Computed values

GGA-PBEsol run on orthorhombic Ba₃SrPBr₅ (Imm2) finished: cell volume per atom = 37 Å3/atom
PET-OMat-S (machine-learned potential) run on orthorhombic Ni₄InAuZn₂ (Cmmm) finished: cell volume per atom = 14 Å3/atom
GGA-PBEsol run on monoclinic Y₅GaGe₃ (Cm) finished: cell volume per atom = 23 Å3/atom
GGA-PBEsol run on Ag7Au2Cu6 (R3) finished: cell volume per atom = 16 Å3/atom
PET-OMAD-S (machine-learned potential) run on trigonal Mg₂Ag₃In (P-3m1) finished: cell volume per atom = 18 Å3/atom
r2SCAN meta-GGA run on B82-Zr₂Al (P6₃/mmc) finished: cell volume per atom = 21 Å3/atom
HSE06 hybrid DFT run on δ-LiAlO₂ finished: cell volume per atom = 8 Å3/atom [experiment: LiAlO2 (P41212): volume = 10.52 Å³/atom (diffraction)]
GGA-PBEsol run on tetragonal NiAu₂In (I4/mmm) finished: cell volume per atom = 16 Å3/atom
MEAM (force field) run on MnCo2Ni4 (Cm) finished: cell volume per atom = 11 Å3/atom
r2SCAN meta-GGA run on rhombohedral LuY₂FeCo₈ (R3m) finished: cell volume per atom = 15 Å3/atom
GGA-PBEsol run on monoclinic Sr₂GeO₄ (P2₁/c) finished: cell volume per atom = 15 Å3/atom
DFT-LDA run on SnTe3 (P4/mmm) finished: cell volume per atom = 31 Å3/atom
r2SCAN meta-GGA run on monoclinic MnFeCo₃Ni₃ (C2/m) (remark: doubtful) finished: cell volume per atom = 11 Å3/atom
GGA-PBEsol run on hexagonal Fe (P6/mmm) finished: cell volume per atom = 10 Å3/atom [experiment: Fe (Im-3m): volume = 11.64 Å³/atom (10 K, diffraction)]
r2SCAN meta-GGA run on B4CO4 (I-4) finished: cell volume per atom = 7 Å3/atom
r2SCAN meta-GGA run on SrAg4 (Fmmm) finished: cell volume per atom = 23 Å3/atom
SevenNet-l3i5 (machine-learned potential) run on Zr8C2SO (C2/m) finished: cell volume per atom = 18 Å3/atom
WC run on Mg2HgZnSe2S2 (C2) finished: cell volume per atom = 24 Å3/atom
GGA-PBEsol run on monoclinic ordered Hg₀.₄Zn₀.₆Se₀.₄S₀.₄Te₀.₂ (Pm) finished: cell volume per atom = 25 Å3/atom
GGA-PBEsol run on FeCoGa (I4mm) finished: cell volume per atom = 12 Å3/atom
MACE-MPA-0 (machine-learned potential) run on RuBiSb (P21/c) finished: cell volume per atom = 23 Å3/atom
HSE06 hybrid DFT run on tetragonal ordered Mg₀.₅Hg₀.₅Te (I-42d) finished: cell volume per atom = 35 Å3/atom
GGA-PBEsol run on orthorhombic Y₄CS₂ (Cmmm) finished: cell volume per atom = 22 Å3/atom
HSE06 hybrid DFT run on monoclinic ordered Hf₀.₂₅Ti₂.₇₅N₄ (Pm) finished: cell volume per atom = 10 Å3/atom
r2SCAN meta-GGA run on SnSi3O8 (P3) finished: cell volume per atom = 17 Å3/atom
GFN1-xTB (tight binding) run on Ga3Al2P4As (Cm) finished: cell volume per atom = 22 Å3/atom
PET-MAD-S 1.6 (machine-learned potential) run on monoclinic ordered Cs₀.₅K₀.₅ZnSb₀.₂₅P₀.₇₅ (Cm) finished: cell volume per atom = 28 Å3/atom
GGA-PBEsol run on sigma-Ni₂P₂O₇ (remark: not the ground state) finished: cell volume per atom = 10 Å3/atom [experiment: volume = 10.68 Å³/atom (diffraction)]
MACE-MPA-0 (machine-learned potential) run on triclinic Co₂NiPt₇Cu₆ (P1) finished: cell volume per atom = 14 Å3/atom
r2SCAN meta-GGA run on rhombohedral ZrTi₆Sn₄ (R-3m) finished: cell volume per atom = 19 Å3/atom
r2SCAN meta-GGA run on Y3Sc2GaSe6 (Cm) finished: cell volume per atom = 23 Å3/atom
r2SCAN meta-GGA run on monoclinic MnTi₂S₄ (C2/m) (remark: doubtful) finished: cell volume per atom = 18 Å3/atom